ordered In0.5Al0.5GaAsBi (space group No. 6) | PBEsol | atomic volume: 28.4 Å^3/atom
W$_2$N (ditungsten nitride) (space group P$\bar{3}$1m), (0001) in-plane biaxial strain of -1% | PBE | atomic volume: 12.4 Å^3/atom
Cu (space group Fm-3m) | LDA | atomic volume: 10.9 Å^3/atom [measured: volume = 11.50 Å³/atom (diffraction)]
gallium niobium carbide (GaNbC$_2$) (space group P6$_3$mc) | PBE | atomic volume: 13.9 Å^3/atom